Calculated properties

HSE06 predicts that MgZnGaS3Cl in Pc has a V/N of 22.1 Å^3/atom. r²SCAN+rVV10 gives Ru3BiSb5 in P2_1 a V/N of 21.7 Å^3/atom. r²SCAN+rVV10 gives Ba16OTe15 in Im-3m a V/N of 41.8 Å^3/atom. r²SCAN gives ScNbMnAl3 in P6_3mc a V/N of 16.6 Å^3/atom. r²SCAN predicts that CoZrO4 in P2/c has a V/N of 10.0 Å^3/atom. r²SCAN predicts that Ga2S3 in I41md has a V/N of 24.5 Å^3/atom. In experiments on Ga2S3 (Cc), the volume is 21.34 Å³/atom (294 K, diffraction). r²SCAN predicts that Ca10Ac5P4NI20 in P1 has a V/N of 39.6 Å^3/atom. HSE06+D3 gives GeSi11C12 in P31m a V/N of 10.2 Å^3/atom. HSE06 gives BeSiO3 in R-3c a V/N of 7.2 Å^3/atom. r²SCAN predicts that Tm2Ru3Ge5 in Ibam has a V/N of 17.2 Å^3/atom. HSE06 gives AgBe2AlO4 in P-3m1 a V/N of 8.8 Å^3/atom. r²SCAN+rVV10 gives Pd3Au6Sn in Cmmm a V/N of 16.7 Å^3/atom. HSE06 predicts that TiVO4 in Pma2 has a V/N of 11.1 Å^3/atom. r²SCAN gives Mg4Ta3Mo6Ga2C6 in C2/m a V/N of 14.1 Å^3/atom. r²SCAN predicts that K2SrTaO4F in Cmcm has a V/N of 19.1 Å^3/atom. OFR2 gives Pt2CoGa in I4/mmm a V/N of 13.7 Å^3/atom. r²SCAN predicts that Li3Mn3O8 in P4_332 has a V/N of 9.4 Å^3/atom. r²SCAN predicts that Pt4Ga3Ge4 in P6_3/mmc has a V/N of 17.6 Å^3/atom. r²SCAN predicts that Be4Si3C5 in I-4m2 has a V/N of 8.6 Å^3/atom. r²SCAN+rVV10 predicts that BiAsTe3 in P2_1/m has a V/N of 33.0 Å^3/atom. r²SCAN+rVV10 predicts that Li9B6As in P6_3/mcm has a V/N of 12.3 Å^3/atom. r²SCAN+rVV10 gives MgHgGeSiAsP3 in P1 a V/N of 22.0 Å^3/atom. r²SCAN gives Zn2Be2SeS3 in Pmn2_1 a V/N of 17.6 Å^3/atom. r²SCAN gives Rb2Sr2GeNb2O10 in P4/mmm a V/N of 13.9 Å^3/atom.